Calculated properties

1. Ge2SiSn (space group P3m1), ε_biax = -2% in the (0001) plane: PET-MAD-S 1.6 (machine-learned potential) mean atomic volume 24 Å3/atom
2. MoSSe, two-dimensional structure: GGA-PBEsol EA 4.0 eV
3. C3GeSi3Sn (space group P3m1), under uniaxial strain of +1.6% in the [11-20] direction: PBE+D3(BJ) D(E) averaged from about 0.2 eV below to about 0.2 eV above EF 0.113 states/eV per atom, energy relative to the unstrained structure 2.364 meV/atom, longitudinal stress in uniaxial tension (+) or compression (−) 3.431 GPa
4. BaSrNi4 (space group Pnma): GGA-PBE largest on-site spin moment 0.000 μB
5. C5Si3 (space group P-43m), ε_biax = -1.5% in the (001) plane: Tersoff (force field) energy relative to the unstrained structure 67.62 meV/atom, average of the two in-plane principal stresses (tension taken as positive) -72.48 GPa
6. bcc Co: r2SCAN meta-GGA D(E) averaged from about 0.2 eV below to about 0.2 eV above EF 0.917 states/eV per atom, mean carrier speed at the Fermi energy 5.022 10⁵ m/s, spin polarisation of the electronic states near the Fermi level -71.98 %, largest on-site spin moment 2.033 μB [measured: Co (Im-3m): ordered moment 1.7 μB (film, for Co)]
7. GaInSSe (space group P3m1), (0001) plane strained biaxially by +2.4%, remaining dimensions unchanged: PBE+D3(BJ) theoretical band gap Eg 0.4 eV
8. NbO4Sb (space group Cmmm): GGA-PBEsol mean atomic volume 13 Å3/atom [measured: NbO4Sb (Pna21): volume 13.47 Å³/atom (diffraction)]
9. Ni7PdSi8 (space group Cm), ε_biax = -2% in the (001) plane: GGA-PBEsol mean atomic volume 12 Å3/atom
10. CoGa5Lu (space group P4/mmm), under uniaxial strain of -2% in the [001] direction: GGA-PBE average transverse strain 0.569 %
11. As2CdO6 (space group P-31m): PET-OMAD-S (machine-learned potential) mean atomic volume 11 Å3/atom [measured: volume 10.91 Å³/atom (293 K, diffraction)]
12. HfGeO4 (space group P-4m2): SCAN conduction-band effective mass 0.27 m₀
13. IrSi (space group Pm-3m): GGA-PBEsol D(E) averaged from about 0.2 eV below to about 0.2 eV above EF 1.135 states/eV per atom
14. rutile NbO2 (space group P42/mnm): r2SCAN meta-GGA elastic stiffness coefficient c33 382.3 GPa, elastic stiffness coefficient c44 97.25 GPa, Poisson's ratio νH in the Hill approximation 0.319, longitudinal wave velocity of the polycrystalline aggregate 8.251 km s⁻¹, isotropic aggregate VS 4.251 km s⁻¹, Debye temperature from elastic wave velocities 623.0 K [measured: NbO2 (low-temperature phase (distorted rutile), I41/a): Debye temperature 596 K (from elastic constants); NbO2 (tetragonal, I41/a): Poisson's ratio 0.318 (298 K, Hill average from single-crystal constants, ultrasonic pulse), longitudinal speed of sound 7.877 km/s (298 K, Hill average from single-crystal constants, ultrasonic pulse), transverse speed of sound 4.041 km/s (296 K, Hill average from single-crystal constants, ultrasonic pulse)]
15. AgNiCu2Al4 (space group Pmmm): GGA-PBEsol D(E) averaged from about 0.2 eV below to about 0.2 eV above EF 0.226 states/eV per atom
16. Si2Zr (space group Fddd), ε_biax = +1.5% in the (001) plane: PET-OMAD-S (machine-learned potential) energy relative to the unstrained structure 5.190 meV/atom, average of the two in-plane principal stresses (tension taken as positive) 3.340 GPa
17. Cu2NiSn (space group Pmmn), ε_biax = +3% in the (001) plane: GGA-PBE mean atomic volume 15 Å3/atom [measured: unstrained Cu2NiSn (Fm-3m): volume 13.26 Å³/atom (diffraction)]
18. B4Fe2NiPt (space group Pm): GGA-PBEsol total magnetic moment per atom 0.0 μB/atom
19. AlO3Y (space group R3): GGA-PBEsol mean atomic volume 11 Å3/atom [measured: AlO3Y (P63/mmc): volume 12.34 Å³/atom (diffraction)]
20. Na2Be2O3 (space group P21/c), +2.25% shear strain between [001] and [010]: GGA-PBEsol lowest optical phonon frequency at Γ (imaginary shown as negative) 99.69 1/cm
21. CoIrSi2 (space group P21): GGA-PBE B0 236 GPa
22. CdHgSeTe (space group Pmm2): r2SCAN meta-GGA maximum first-shell Cd–neighbour separation r_max 2.821 Å
23. cubic perovskite KMnF3 (space group Pm-3m): DFT-LDA (remark: not the ground state) total magnetic moment per atom 1.0 μB/atom
24. Hf2N6Nb3V (space group P3m1): MACE-MPA-0 (machine-learned potential) elastic stiffness coefficient c44 131.7 GPa, Poisson's ratio νH in the Hill approximation 0.345, longitudinal wave velocity of the polycrystalline aggregate 6.277 km s⁻¹, isotropic aggregate VS 3.056 km s⁻¹, Debye temperature from elastic wave velocities 461.1 K